First-principles data

Calculations on Ca3CdO4 (Cmmm) (uniaxial strain ∥ [100]: -0.5%) with PBEsol yield a softest optical mode frequency at q = 0 (negative if unstable) of 110.4 cm-1, a relative permittivity ε_r (electronic contribution, averaged over directions) of 4.289 and a direction-averaged n(0) of 2.071.
In experiments on YTe (Fm-3m), the volume is 28.57 Å³/atom (diffraction). Calculations on rock-salt yttrium monotelluride with PET-OMAD-S (machine-learned potential) yield a cell volume per atom of 28 Å³/atom.
With r2SCAN, we obtain for SrSnO3 (strontium tin oxide) (Imma) (remark: doubtful: it includes the strain energy of another functional's geometry) a ΔH_f of -2.5 eV per atom.
Calculations on ordered Na0.5Li0.5S (P63/mmc) (+1.5% (0001) biaxial strain) with LDA yield a conduction-band effective mass of 0.37 mₑ.
Calculations on a free-standing 2D crystal of W3S4Se2 (biaxial in-plane strain ε = +2.4%) with LDA (remark: doubtful) yield an E_vac − E_VBM of 5.4 eV.
Measurements on V3Ir (Pm-3n) find a volume of 13.70 Å³/atom (diffraction). Calculations on A15 V3Ir with SevenNet-0 (machine-learned potential) yield a cell volume per atom of 14 Å³/atom.
Calculations on HgCd5Se5Te (Cm) with PET-MAD-S 1.6 (machine-learned potential) yield a softest optical mode frequency at q = 0 (negative if unstable) of 22.87 cm-1.
With PBEsol, we obtain for ordered Sn0.25Si0.75 (R3m) (uniaxial strain ∥ [11-20]: +1.5%) a ΔE vs. the undeformed cell of 1.847 meV atom⁻¹ and a uniaxial stress (+ tensile, − compressive) of 1.669 GPa.
With revPBE+D3(BJ), we obtain for fcc metallic silver (uniaxial strain ∥ [001]: -2%) a density of states within about 0.2 eV of the Fermi energy of 0.257 states/eV per atom, an avg. Fermi velocity v_F of 14.50 10⁵ m/s, a ΔE vs. the undeformed cell of 0.687 meV atom⁻¹ and a uniaxial stress (+ tensile, − compressive) of -1.058 GPa.
Calculations on HgPNI2 (Amm2) (at 4 GPa) with rev-vdW-DF2 yield a computed energy band gap of 0.6 eV.
With PBEsol, we obtain for PbSc2SnO6 (P4/mmm) a density of states at the Fermi level of 0.629 states/eV per atom.
Calculations on a free-standing 2D crystal of GaSbSeTe2 with PBEsol (remark: doubtful) yield an E_vac − E_VBM of 5.2 eV.
With PBE, we obtain for Li6NiCl8 (Fm-3m) a ΔH_f of -1.6 eV per atom.
Calculations on Ru5Cu2Al7 (P4/mmm) ((001)-plane biaxial strain: +2.4%, cell clamped out of plane) with r2SCAN yield an average of the two in-plane principal stresses (tension taken as positive) of 9.638 GPa.
Calculations on Al4O3 (P21/m) with PBE+D3(BJ) yield a ΔH_f of -1.9 eV per atom.
With WC+SOC, we obtain for W (Im-3m) a density of states within about 0.2 eV of the Fermi energy of 0.439 states/eV per atom and an avg. Fermi velocity v_F of 7.940 10⁵ m/s.
Calculations on Cu2NF (P-4m2) (+1.5% (001) biaxial strain) with PBE yield a unit-cell parameter a of 2.985 Å, a unit-cell edge length c of 5.544 Å, a mass density of 5.383 g/cc, an avg. NN distance r_NN of 1.967 Å, a minimum distance from N to its nearest neighbors of 1.891 Å and a longest N bond length in the first coordination shell of 1.891 Å.
Calculations on a free-standing 2D crystal of HfSn2Se6 with PBEsol yield an E_vac − E_CBM of 5.8 eV.
With PBE, we obtain for CaCu5 (F-43m) a mass density of 6.636 g/cc, an avg. NN distance r_NN of 2.641 Å, a unit-cell parameter a of 7.102 Å and a mean first-shell distance ⟨R⟩ for the Cu site of 2.697 Å.
Calculations on SnTiS4 (P-3m1) with LDA (remark: doubtful: the gap is so narrow that the bands may be crossed or inverted) yield a computed energy band gap of 0.1 eV.
Calculations on RbMnTe2 (I-4m2) with SCAN yield a density of states within about 0.2 eV of the Fermi energy of 0.377 states/eV per atom, an avg. Fermi velocity v_F of 4.085 10⁵ m/s, a DOS spin polarization near E_F of 100 % and a highest spin magnetic moment among all atomic sites of 4.156 μB.
Calculations on InAs (indium monoarsenide) (Immm) (at the lattice parameters of InSb) with revPBE yield a density of states within about 0.2 eV of the Fermi energy of 0.449 states/eV per atom and an avg. Fermi velocity v_F of 10.20 10⁵ m/s.
With rev-vdW-DF2, we obtain for MoVTe4 (P-6m2) a cell volume per atom of 25 Å³/atom.
Calculations on ordered In0.8Ga0.2As0.2Sb0.8 (R-3m) (at 1 GPa) with LAK yield a density of states within about 0.2 eV of the Fermi energy of 0.566 states/eV per atom.
With r²SCAN+rVV10, we obtain for MoWTe4 (P-3m1) a computed energy band gap of 0.8 eV.
Calculations on Hf6BSnSi (P-6) with revPBE yield a cell volume per atom of 19 Å³/atom.
With PET-OMat-S (machine-learned potential), we obtain for ordered Ta0.5Nb0.5C (P4/mmm) a ΔH_f of -0.6 eV per atom.
With PET-OMAD-S (machine-learned potential), we obtain for ordered PbTe0.5S0.5 (P4/mmm) ([110]–[001] shear strain: +5.4%) a softest optical mode frequency at q = 0 (negative if unstable) of -84.47 cm-1.
Calculations on MoIrGe2 (P21) with r2SCAN yield a cell volume per atom of 15 Å³/atom.
Calculations on CsPbIBr2 (cesium lead iodide dibromide) (P4/mmm) with PBE+D3 yield a ΔH_f of -1.6 eV per atom.
With PBEsol, we obtain for cubic perovskite SnTiO3 a mass density of 6.016 g/cc, an avg. NN distance r_NN of 2.111 Å, a unit-cell parameter a of 3.898 Å and a ⟨d⟩ from the Sn site to its 12 NNs of 2.756 Å.
With LDA, we obtain for tetragonal zirconium(IV) oxide (-3% (100) biaxial strain) (remark: doubtful) a hole eff. mass (directional harmonic avg.) of 1.462 mₑ.